{"formula": "La₂Co₃Ir₃Rh₄", "sg": "Imm2", "xc": "MACE-MPA-0 (machine-learned potential)", "formation energy [eV per atom]": -0.2}
{"formula": "MoReS₄", "sg": "Pc", "xc": "r2SCAN meta-GGA", "remark": "doubtful: it includes the strain energy of another functional's geometry", "formation energy [eV per atom]": -0.7}
{"formula": "Ca₂AgGa₃Ge₄", "sg": "C222", "xc": "HISS", "DOS within ~0.4 eV of E_F [states/eV per atom]": 0.218}
{"formula": "(010) CsAsH₂ surface", "sg": "Cm", "case": "11.9 Å film", "xc": "SCAN+rVV10", "remark": "doubtful: it includes the strain energy of another functional's geometry", "γ_surf [J/m2]": 0.2}
{"formula": "SrTa2O6", "sg": "P-31m", "case": "(11-20) surface, 10.6 Å film", "xc": "HSEsol+SOC", "remark": "doubtful: it includes the strain energy of another functional's geometry", "γ_surf [J/m2]": 1.0}
{"formula": "HoFe2B2", "sg": "I4/mmm", "xc": "mBEEF", "magnetization M [Bohr magnetons per atom]": 1.1}
{"formula": "Y₂CuCo₃Ge₄", "sg": "P4̄m2", "case": "neutral boron interstitial (Bᵢ), 30-atom cell", "xc": "r2SCAN meta-GGA", "remark": "doubtful", "total spin magnetic moment of the cell [μB]": 3.712}
{"formula": "MgTa₂Se₂S₂", "sg": "Pnnm", "xc": "r2SCAN meta-GGA", "calculated density [g cm⁻³]": 7.469, "mean nearest-neighbor separation [Å]": 2.512, "cell parameter a [Å]": 5.874, "b lattice parameter [Å]": 13.37, "lattice constant c [Å]": 3.444, "average distance d_avg from S to the 4 nearest atoms [Å]": 2.479}
{"formula": "BaN3Cl", "sg": "P21/m", "case": "(010) surface, 8.9 Å film", "xc": "HISS", "electron affinity [eV]": 1.0}
{"formula": "IrSnSe", "sg": "P2₁/c", "xc": "DFT (PBEsol)", "remark": "without LO-TO splitting", "highest optical phonon frequency at Γ [cm^-1]": 273}
{"formula": "Zr2ScFe2Cu", "sg": "I4mm", "xc": "DFT-LDA", "remark": "doubtful: it includes the strain energy of another functional's geometry", "formation energy [eV per atom]": -0.2}
{"formula": "Cr₂Rh₂C", "sg": "R3̄m", "xc": "HSE06 hybrid DFT", "remark": "doubtful: it includes the strain energy of another functional's geometry", "formation energy [eV per atom]": 0.3}
{"formula": "Fe₂PtNi", "sg": "R3̄m", "xc": "r2SCAN meta-GGA", "lowest zone-center optical phonon frequency (negative if imaginary) [cm^-1]": 57.06}
{"formula": "(100) Pd₈SnAs₂ surface", "sg": "P1̄", "case": "8.9 Å film", "xc": "BEEF-vdW", "DOS within ~0.2 eV of E_F [states/eV per atom]": 0.439}
{"formula": "(101̄0) TaCrN surface", "sg": "P31m", "case": "8.7 Å film", "xc": "HISS", "magnetization M [Bohr magnetons per atom]": 0.9}
{"formula": "Hf₆Fe₅Ni", "sg": "C2/m", "xc": "r2SCAN meta-GGA", "cell parameter a [Å]": 7.654, "b lattice parameter [Å]": 13.30, "lattice constant c [Å]": 4.431}
{"formula": "(110) MgAgAs-type TmAuSn surface", "case": "4.7 Å film", "xc": "PBEsol+SOC", "magnetization M [Bohr magnetons per atom]": 0.4}
{"formula": "Cr₃MoFe₁₆Rh₄", "sg": "P4̄3m", "xc": "DFT (PBEsol)", "remark": "doubtful", "DOS within ~0.4 eV of E_F [states/eV per atom]": 0.974, "spin polarization P close to the Fermi level [%]": 10.62, "maximum local spin moment [μB]": 2.224, "mixing energy relative to CrFe₄Rh and MoFe₄Rh in the F4̄3m structure [meV per atom]": 0.206}
{"formula": "MnSn₄Te₄Se", "sg": "I4", "xc": "HSE06 hybrid DFT", "computed energy gap [eV]": 0.5}
{"formula": "PbFCl-type CaHCl", "sg": "P4/nmm", "case": "neutral Cl vacancy, 48-atom cell, from the pure elements", "xc": "DFT (PBEsol)", "ΔE_f [eV]": 4.3}
{"formula": "PbSnS3", "sg": "Pnma", "observed": "band gap = 1.05 eV (orthorhombic)", "xc": "HSE06 hybrid DFT", "computed maximum bandgap in the neighbourhood of the Fermi energy [eV]": 1.606, "computed energy gap between occupied and unoccupied states [eV]": 1.606}
{"formula": "ScSbTe₃", "sg": "Pnma", "xc": "DFT (PBEsol)", "lowest zone-center optical phonon frequency (negative if imaginary) [cm^-1]": 21.66}
{"formula": "Cu₃SbSe₄", "sg": "I4̄2m", "case": "arsenic-for-copper substitution (As(Cu)) (site 1 of 2), 1 in 12", "xc": "r2SCAN meta-GGA", "DOS within ~0.4 eV of E_F [states/eV per atom]": 0.386}
{"formula": "(100) Ba₂InO₃F surface", "sg": "P4/nmm", "case": "8.3 Å film", "observed": "bulk Ba2InO3F (P4/nmm): band gap = 4.28 eV (powder, diffuse reflectance)", "xc": "sX-LDA", "computed energy gap [eV]": 2.5}
{"formula": "(110) GeSi₃ surface", "sg": "I4̄2d", "case": "15.5 Å film, hydrogen-capped", "xc": "HSEsol+SOC", "computed lowest direct bandgap [eV]": 1.394}
{"formula": "Fe3SnGe", "case": "(10-11) film, about 8 Å thick (on the ordered crystal's own axes), with Os for the outermost Fe", "xc": "HSE06 hybrid DFT", "magnetization M [Bohr magnetons per atom]": 1.4}
{"formula": "Ca₂AgAl₇", "sg": "P4̄m2", "case": "lithium-for-silver substitution (Li(Ag)), 1 in 4", "xc": "r2SCAN meta-GGA", "DOS within ~0.4 eV of E_F [states/eV per atom]": 0.241}
{"formula": "TaRu₃Si₂", "sg": "P4/mmm", "xc": "rev-vdW-DF2", "atomic volume [A^3/atom]": 14}
{"formula": "CaAu10Ag2", "sg": "P-1", "case": "Mg substituting for Ag, 1 in 4", "xc": "GAM", "DOS within ~0.4 eV of E_F [states/eV per atom]": 0.272}
{"formula": "HfTiGe₂O₈", "sg": "Cm", "case": "neutral antisite titanium on the germanium sublattice (Ti(Ge)) (site 2 of 2), 36-atom cell, from the pure elements", "xc": "r2SCAN+rVV10", "ΔE_f [eV]": -4.7}
{"formula": "Be₂Ge₂PAs₃", "sg": "C2", "case": "indium-for-germanium substitution (In(Ge)), 12.5% In", "xc": "HSE06 hybrid DFT", "computed maximum bandgap in the neighbourhood of the Fermi energy [eV]": 1.035, "computed energy gap between occupied and unoccupied states [eV]": 0.000}
{"formula": "Ca₂Zn₄InGa₃", "sg": "P4̄m2", "case": "tin-for-indium substitution (Sn(In)), 1 in 4", "xc": "optB88-vdW", "DOS within ~0.4 eV of E_F [states/eV per atom]": 0.339}